HISS gives BiCuSSi [R3m, No. 160] a computed E<sub>g</sub>^dir of 1.480 eV.

DFT-LDA gives AlGaN<sub>3</sub>Sc [Imm2, No. 44] (under 5 GPa) a computed band gap of 1.6 eV.

r2SCAN meta-GGA predicts that Ca6S5Se [C2/m] (-2% uniaxial strain along [100]) has an elastic strain energy of 2.816 meV atom⁻¹ and a uniaxial tensile stress (negative in compression) of -1.908 GPa.

DFT (PBEsol) predicts that ScAgSn [P-6m2] (on the lattice of ScAgGa) has an ab-plane ρ × λ of 16.39 10⁻¹⁶ Ω m² and a ρλ along the c-axis of 9.605 10⁻¹⁶ Ω m².

r2SCAN meta-GGA gives Ru<sub>6</sub>Si<sub>4</sub>Zr [P-6m2, No. 187] a density of 8.651 g/cm³, a mean distance to the closest neighbouring atom of 2.446 angstrom, a lattice parameter a of 6.911 angstrom, a c lattice constant of 3.759 angstrom and a mean distance between the Ru site and its first-shell neighbors of 2.585 angstrom.

PET-OMAD-S (machine-learned potential) gives Al<sub>4</sub>IrLa<sub>2</sub>Pd [Amm2, No. 38] a lowest q = 0 optical phonon frequency ν<sub>opt</sub> (minus sign if imaginary) of 44.72 cm-1.

DFT-LDA predicts that ordered Rb<sub>0.5</sub>K<sub>0.5</sub>TlCl<sub>2</sub> [P2/m, No. 10] has an electron effective mass m* of 0.43 m_e.

HSE06 hybrid DFT predicts that Ca<sub>2</sub>N<sub>2</sub>Ni [I4/mmm, No. 139] has a maximum spin magnetic moment on a single atom of 1.319 Bohr magnetons.

DFT (PBEsol) gives Cs2AgInCl6 double perovskite [Fm-3m] an enthalpy of formation of -1.5 eV per atom.

r2SCAN meta-GGA predicts that KSbSn [R3m, No. 160] has a density of 4.184 g/cm³, a mean distance to the closest neighbouring atom of 3.145 angstrom, a lattice parameter a of 4.392 angstrom, a c lattice constant of 19.92 angstrom and an average of the 14 shortest interatomic distances from the K site of 4.017 angstrom.

MS-PBEl gives MgSnV [P4/nmm, No. 129] (under 4 GPa) a density of electronic states g(E) within roughly 0.2 eV on either side of the Fermi level of 0.581 states/eV per atom.

DFT-LDA predicts that AlCuPt<sub>2</sub> [P4/mbm, No. 127] (cell parameters taken from Pt<sub>2</sub>PdAl) has a density of electronic states g(E) within roughly 0.4 eV on either side of the Fermi level of 0.394 states/eV per atom.

optPBE-vdW gives Ag<sub>2</sub>AsBiO<sub>6</sub> [C2, No. 5] a lowest q = 0 optical phonon frequency ν<sub>opt</sub> (minus sign if imaginary) of 62.22 cm-1.

r2SCAN+SOC predicts that Ge<sub>2</sub>HfMo<sub>5</sub> [P-4m2, No. 115] has a volume per atom of 16 Å³ per atom.

MS-B86bl predicts that AgAuPSbSr<sub>2</sub> [Cm, No. 8] (remark: doubtful: it includes the strain energy of another functional's geometry) has an enthalpy of formation of -0.8 eV per atom.

DFT (PBEsol) gives B<sub>2</sub>GeMgO<sub>6</sub> [R-3, No. 148] a compression modulus of 162 GPa.

DFT-LDA gives ordered Cs<sub>0.2</sub>K<sub>0.6</sub>Na<sub>0.2</sub>H [Cm, No. 8] an enthalpy of formation of -0.2 eV per atom.

DFT (PBEsol) gives Ag<sub>4</sub>InSb<sub>4</sub>Sn<sub>3</sub> [Pm, No. 6] a lowest q = 0 optical phonon frequency ν<sub>opt</sub> (minus sign if imaginary) of 11.31 cm-1.

HSE06 hybrid DFT predicts that magnesium metastannate [Pnma, No. 62] has an enthalpy of formation of -2.1 eV per atom.

PBEsol0 gives AlBN2 [P3m1] (at 6 GPa) a computed E<sub>g</sub>^dir of 7.518 eV.

r2SCAN+SOC predicts that Co<sub>3</sub>IrNb<sub>4</sub> [I4/mmm, No. 139] (-1.5% [110] uniaxial strain) has a volume per atom of 14 Å³ per atom.

DFT (PBEsol) predicts that Ba<sub>2</sub>Ca<sub>3</sub>Mg<sub>6</sub>Sr [C2/m, No. 12] has a compression modulus of 21 GPa.

DFT (PBEsol) predicts that CdPb<sub>4</sub>S<sub>6</sub>Sn [P-3m1, No. 164] has a lowest q = 0 optical phonon frequency ν<sub>opt</sub> (minus sign if imaginary) of 30.69 cm-1.

B3PW91 gives BaLa2TiO6 [C2/m] a computed band gap of 4.8 eV.

HSE06 hybrid DFT predicts that HgSc2Se2Te2 [C2] (+3% (001) biaxial strain, out-of-plane dimension fixed) has a computed band gap of 1.8 eV.

HSE06 hybrid DFT predicts that LaSn2 [Fd-3m] (on the lattice of LaIn2) has a computed band gap of 0.0 eV.

DFT (PBEsol) predicts that Mo<sub>6</sub>NbV [Amm2, No. 38] (remark: without LO-TO splitting) has an ω<sub>max</sub>(Γ) of 278 cm-1.

DFT (PBEsol) gives NbRhSn half-Heusler a Voigt-Reuss-Hill Poisson ratio ν<sub>VRH</sub> of 0.324, a polycrystalline longitudinal elastic wave velocity v<sub>l</sub> of 5.412 km s⁻¹, a speed of sound (shear waves, polycrystal) of 2.762 km s⁻¹ and a Debye characteristic temperature from elastic data of 344.3 K.

HSE06 hybrid DFT predicts that ordered Hf<sub>0.5</sub>Zr<sub>1.5</sub>Ni [P4mm, No. 99] has a compression modulus of 128 GPa.

vdW-DF2 predicts that tantalum(IV) sulfide [R-3m, No. 166] (remark: without LO-TO splitting) has an ω<sub>max</sub>(Γ) of 344 cm-1. In the lab, TaS2 (2H, P63/mmc) shows a highest zone-centre phonon of 404 cm⁻¹ (single crystal, 300 K, Raman spectroscopy).

DFT (PBEsol) predicts that Ca<sub>3</sub>F<sub>8</sub>Pb [Pm-3m, No. 221] (-0.8% isotropic strain within the (001) plane) has a lowest q = 0 optical phonon frequency ν<sub>opt</sub> (minus sign if imaginary) of 105.3 cm-1, a direction-averaged optical dielectric constant of 2.619, an orientationally averaged refractive index in the long-wavelength limit of 1.618 and a double refraction (n<sub>e</sub> − n<sub>o</sub>) of 0.006.

HSE06 hybrid DFT gives Al<sub>3</sub>CoRu<sub>2</sub> [P-3m1, No. 164] a computed band gap of 0.0 eV.